monoclinic InGaS₃ [C2/m, No. 12], +1% biaxial strain in the (001) plane by DFT (r2SCAN) -> volume per atom 22.2 A^3/atom
ZrNiAl-type YPdAl by PET-OMat-S (machine-learned potential) (remark: doubtful: it relaxed to a cell whose proportions differ from the given one's by over 8%) -> volume per atom 20.1 A^3/atom
Ru11Mo [Pmm2], +2% uniaxial strain along [100] by GFN1-xTB (tight binding) -> volume per atom 14.6 A^3/atom
rhombohedral CuAl₃ [R3̄m, No. 166], +0.5% biaxial strain in the (11-20) plane by EAM (force field) -> volume per atom 14.5 A^3/atom
elpasolite CLLC by PBEsol+D3(BJ) -> volume per atom 28.2 A^3/atom
orthorhombic La₃NiO₆ [Cmc2₁, No. 36] by PBE+U -> volume per atom 15.9 A^3/atom
trigonal FePtNi [P3m1, No. 156], +1% biaxial strain in the (0001) plane by SevenNet-l3i5 (machine-learned potential) -> volume per atom 12.8 A^3/atom
orthorhombic TiNiSi [Pnma, No. 62], +1% biaxial strain in the (001) plane by DFT (PBE) -> volume per atom 13.4 A^3/atom; vs observed: unstrained TiNiSi (Pnma): volume = 13.19 Å³/atom (diffraction)
KCrS2 [R-3m] by DFT (PBEsol) -> volume per atom 19.6 A^3/atom; vs observed: volume = 19.99 Å³/atom (diffraction)
NiZn [P-6m2] by MACE-MPA-0 (machine-learned potential) -> volume per atom 12.2 A^3/atom; vs observed: NiZn (Pm-3m): volume = 12.30 Å³/atom (diffraction)
cubic Lu₆AuCd [Pm3̄, No. 200], at 6 GPa by DFT (PBEsol) -> volume per atom 22.2 A^3/atom
trigonal CdGeNAs [P3m1, No. 156], at 1 GPa by DFT (PBE) -> volume per atom 19.8 A^3/atom
rhombohedral GeSi₃ [R3m, No. 160], +1.5% biaxial strain in the (0001) plane by SevenNet-l3i5 (machine-learned potential) -> volume per atom 21.6 A^3/atom
chalcopyrite CuTlSe₂, -0.75% biaxial strain in the (110) plane by PBE+D3(BJ) -> volume per atom 25.6 A^3/atom; vs observed: unstrained CuTlSe2 (I-42d): volume = 24.81 Å³/atom (diffraction)
monoclinic AlGeSiO₆ [P2, No. 3], +1.6% biaxial strain in the (001) plane by PET-OMAD-S (machine-learned potential) -> volume per atom 16.1 A^3/atom
monoclinic Ge₃Si₃N₈ [Cc, No. 9], +2% biaxial strain in the (100) plane by PET-OMAD-S (machine-learned potential) -> volume per atom 11.8 A^3/atom
TiNbN2 [R-3m] by DFT (PBE) -> volume per atom 10.2 A^3/atom
tetragonal LaBiAl₂O₆ [I4̄2m, No. 121] by DFT (PBEsol) -> volume per atom 10.7 A^3/atom
orthorhombic NbWO₄ [Cmmm, No. 65], +3.6% biaxial strain in the (001) plane by DFT (PBE) -> volume per atom 12.2 A^3/atom
hexagonal Ti₃Co₃Ge₂Si [P6̄, No. 174] by PET-OMat-S (machine-learned potential) -> volume per atom 13.5 A^3/atom
orthorhombic WIrO₄ [Cmmm, No. 65], -0.8% uniaxial strain along [010] by optB88-vdW -> volume per atom 11.3 A^3/atom
rhombohedral SnSi₆Ge₇ [R3m, No. 160], +2% uniaxial strain along [0001] by GFN1-xTB (tight binding) -> volume per atom 24.0 A^3/atom
NaLaSn2O6 [Fm-3m], at 5 GPa by SevenNet-l3i5 (machine-learned potential) -> volume per atom 13.1 A^3/atom
CrTiNbN3 [P3m1] by PET-OMat-S (machine-learned potential) -> volume per atom 9.8 A^3/atom